Computed values

PET-OMat-S (machine-learned potential) predicts that FeRh2Al3 (P4/mmm) (remark: without LO-TO splitting) has a highest Γ-point phonon frequency of 380 cm⁻¹. MACE-MPA-0 (machine-learned potential) gives Ga2Al4Sb3As3 (P3m1) (remark: without LO-TO splitting) a highest Γ-point phonon frequency of 316 cm⁻¹. PBEsol predicts that Ba2Ag2ZnO2Te2 (I4/mmm) (remark: without LO-TO splitting) has a highest Γ-point phonon frequency of 331 cm⁻¹. PET-OMat-S (machine-learned potential) gives Ti3Pb (Cmcm) (remark: without LO-TO splitting) a highest Γ-point phonon frequency of 252 cm⁻¹. PBEsol predicts that UCr2 (Fd-3m) (remark: without LO-TO splitting) has a highest Γ-point phonon frequency of 394 cm⁻¹. PET-OMAD-S (machine-learned potential) predicts that ZrTaAl (P63/mmc) (remark: without LO-TO splitting) has a highest Γ-point phonon frequency of 333 cm⁻¹. GAM predicts that Ag2CdSiSSe3 (Cm) (remark: without LO-TO splitting) has a highest Γ-point phonon frequency of 462 cm⁻¹. PET-OMat-S (machine-learned potential) gives TaTiWMo5 (I4mm) (remark: without LO-TO splitting) a highest Γ-point phonon frequency of 284 cm⁻¹. GFN1-xTB (tight binding) gives Pb3MgSe4 (R-3m) (remark: without LO-TO splitting) a highest Γ-point phonon frequency of 210 cm⁻¹. r2SCAN predicts that cesium monouranate (I4/mmm) (remark: without LO-TO splitting) has a highest Γ-point phonon frequency of 668 cm⁻¹. PBEsol gives CaLa2PbO6 (R-3) (remark: without LO-TO splitting) a highest Γ-point phonon frequency of 564 cm⁻¹. SevenNet-l3i5 (machine-learned potential) predicts that Mn3Pb3Se5Te (P3m1) (remark: without LO-TO splitting) has a highest Γ-point phonon frequency of 176 cm⁻¹. HSE06 gives MgCdZn2Se2S2 (Cm) (remark: without LO-TO splitting) a highest Γ-point phonon frequency of 344 cm⁻¹. MACE-MPA-0 (machine-learned potential) gives FeCo3B4 (Pmm2) (remark: without LO-TO splitting) a highest Γ-point phonon frequency of 716 cm⁻¹. PBEsol gives Sc2MnGa (P4/mmm) (remark: without LO-TO splitting) a highest Γ-point phonon frequency of 248 cm⁻¹. HSE06 gives ScRhSnAl4 (P4/mmm) (remark: without LO-TO splitting) a highest Γ-point phonon frequency of 387 cm⁻¹. Stillinger-Weber (force field) predicts that Hg2Cd3Se3Te2 (Cm) (remark: without LO-TO splitting) has a highest Γ-point phonon frequency of 241 cm⁻¹. PET-OMat-S (machine-learned potential) predicts that ScPdNS (P4/mmm) (remark: without LO-TO splitting) has a highest Γ-point phonon frequency of 358 cm⁻¹. r2SCAN gives Cd3Hg3Se5Te (P3m1) (remark: without LO-TO splitting) a highest Γ-point phonon frequency of 188 cm⁻¹. PET-OMAD-S (machine-learned potential) gives HgWO4 (Cmcm) (remark: without LO-TO splitting) a highest Γ-point phonon frequency of 877 cm⁻¹. In the lab, HgWO4 (C2/c) shows a highest zone-centre phonon of 924 cm⁻¹ (powder, Raman scattering at ambient pressure). PBEsol gives IrNi (I41/amd) (remark: without LO-TO splitting) a highest Γ-point phonon frequency of 256 cm⁻¹. MACE-MPA-0 (machine-learned potential) gives MnFe5PtCo (Amm2) (remark: without LO-TO splitting) a highest Γ-point phonon frequency of 267 cm⁻¹. PET-MAD-S 1.6 (machine-learned potential) gives GeSb3 (R-3m) (remark: without LO-TO splitting) a highest Γ-point phonon frequency of 172 cm⁻¹. PET-MAD-S 1.6 (machine-learned potential) predicts that AuTaF6 (P42/mcm) (remark: without LO-TO splitting) has a highest Γ-point phonon frequency of 709 cm⁻¹. PBEsol gives VWMn4 (P-3m1) (remark: without LO-TO splitting) a highest Γ-point phonon frequency of 354 cm⁻¹. HSE06+D3(BJ) gives C10H16N4O4 (P21/c) (at 3 gigapascals) (remark: without LO-TO splitting) a highest Γ-point phonon frequency of 3292 cm⁻¹. r2SCAN predicts that LiNbIrAl (F-43m) (remark: without LO-TO splitting) has a highest Γ-point phonon frequency of 458 cm⁻¹. PBEsol predicts that Al5N3As2 (C2) (remark: without LO-TO splitting) has a highest Γ-point phonon frequency of 624 cm⁻¹. SevenNet-l3i5 (machine-learned potential) predicts that V3Cr2 (I4/mmm) (remark: without LO-TO splitting) has a highest Γ-point phonon frequency of 263 cm⁻¹. HSE06 predicts that Ba2Ga3Al4Ge (P-4m2) (remark: without LO-TO splitting) has a highest Γ-point phonon frequency of 301 cm⁻¹. PET-OMat-S (machine-learned potential) predicts that Pb4SnS2Se3 (R-3m) (remark: without LO-TO splitting) has a highest Γ-point phonon frequency of 212 cm⁻¹. PBEsol gives LaPtSnSi (Cmcm) (remark: without LO-TO splitting) a highest Γ-point phonon frequency of 342 cm⁻¹.